DFT results

compound, space group, system, experiment, method, remark, result
Cd2GeSiN4, I-4, -, -, r2SCAN, -, ρ_calc 6.361 g/cm³; ⟨d_NN⟩ 1.896 angstrom; a-axis lattice constant 4.872 angstrom; c-axis length 8.393 angstrom; average distance from the Cd site to its 4 nearest neighbors 2.279 angstrom
HgRh3La2, R-3m, -, -, HSE06, -, elastic modulus C33 224.4 GPa; elastic modulus C44 28.59 GPa; Voigt-Reuss-Hill Poisson ratio ν_VRH 0.358; longitudinal acoustic velocity (polycrystalline average) 3.849 km/s; polycrystalline transverse sound velocity 1.810 km/s; θ_D from the mean sound velocity 223.1 K
LiCuPdLa, R3m, -, -, r2SCAN, -, mean density of states in a window of roughly ±0.2 eV centred on E_F 0.455 states/eV per atom; Fermi velocity averaged over the Fermi surface 4.640 10⁵ m/s
Fe2In2STe3, P3m1, -, -, r2SCAN+D3(BJ), -, ρ_calc 5.371 g/cm³; ⟨d_NN⟩ 2.527 angstrom; a-axis lattice constant 4.102 angstrom; c-axis length 16.04 angstrom; average distance from the Fe site to its 4 nearest neighbors 2.469 angstrom
LuOF, R-3m, -, -, MACE-MPA-0 (machine-learned potential), -, elastic modulus C44 94.92 GPa; Voigt-Reuss-Hill Poisson ratio ν_VRH 0.287; longitudinal acoustic velocity (polycrystalline average) 5.142 km/s; polycrystalline transverse sound velocity 2.812 km/s; θ_D from the mean sound velocity 403.3 K
Na2PtC6N6, P-31m, +0.5% biaxial strain in the (0001) plane, -, SCAN, doubtful, directional harmonic mean hole mass ⟨1/m_h*⟩⁻¹ 3.916 m₀
InPt2U, I4/mmm, ε_biax = +3% in the (001) plane, -, LDA (VWN), -, mean density of states in a window of roughly ±0.4 eV centred on E_F 1.867 states/eV per atom; maximum spin magnetic moment on a single atom 1.402 μB
Pt10Mn2AsP, I4/mmm, nonmagnetic calculation, -, rMS-RPBEl, doubtful: it includes the strain energy of another functional's geometry, energy relative to the FM-initialized state 2453 meV per Mn atom
C14H14N4O6, P-1, [100] axis strained uniaxially by +1.5%, "unstrained C14H14N4O6 (P-1): volume 9.12 Å³/atom (100 K, diffraction)", r2SCAN+D3(BJ), -, cell volume per atom 8.7 A^3/atom
MgCaRb2Sb2, P-4m2, [001] axis strained uniaxially by +1%, -, PET-MAD-S 1.6 (machine-learned potential), -, cell volume per atom 37.3 A^3/atom
Co3Al, Pm-3m, -, -, EAM (force field), -, cell volume per atom 12.4 A^3/atom
XeC2O4F2, C2/m, -, -, rVV10, doubtful, directional harmonic mean hole mass ⟨1/m_h*⟩⁻¹ 4.950 m₀
Nb2Rh2In, I4/mmm, -, -, MACE-MPA-0 (machine-learned potential), -, cell volume per atom 16.9 A^3/atom
BiSe2, P-1, at 4 GPa, -, HSE06+D3(BJ), -, calculated E_g 0.70 eV
CdAg2GeSe3Te, Cm, -, -, r2SCAN, doubtful: the gap is so narrow that the bands may be crossed or inverted, calculated E_g 0.14 eV
VNiCo4S8, R3m, ε_biax = +3% in the (0001) plane, -, r2SCAN+rVV10, -, magnetization M 0.21 Bohr magnetons per atom
Ni5Mn, Imm2, -, -, HSE06, not the ground state, mean density of states in a window of roughly ±0.4 eV centred on E_F 0.335 states/eV per atom; DOS spin polarization near E_F -22.22 %; maximum spin magnetic moment on a single atom 4.157 μB
PdPt5S12, C2/m, [100] axis strained uniaxially by -0.8%, -, CAM-B3LYP, -, calculated E_g 3.66 eV
Ag2MgSiO4, I-4, on the lattice of Ag2CdSiO4, -, LDA, -, calculated E_g^dir 1.334 eV
Ta6Al7, R-3m, -3% uniaxial strain along [11-20], -, r2SCAN, -, mean density of states in a window of roughly ±0.4 eV centred on E_F 0.557 states/eV per atom; ΔE vs. the undeformed cell 13.44 meV/atom; applied uniaxial stress (σ > 0 for tension) -9.234 GPa
Ni2PdHfSi4, Pm, [001] axis strained uniaxially by -2.4%, -, PBEsol, -, a-axis lattice constant 5.354 angstrom; length of lattice vector b 3.695 angstrom; c-axis length 5.567 angstrom; ρ_calc 7.928 g/cm³; ⟨d_NN⟩ 2.361 angstrom; shortest Pd–neighbor distance in the first coordination shell 2.480 angstrom
MoSr3O6, P21/c, at 2 GPa, -, vdW-DF-cx, -, calculated E_g^dir 2.470 eV
NbNaCs2OCl5, I4mm, -, -, PBEsol, -, cell volume per atom 26.2 A^3/atom
InZnBa, C2/m, -, -, PBEsol, -, cell volume per atom 27.6 A^3/atom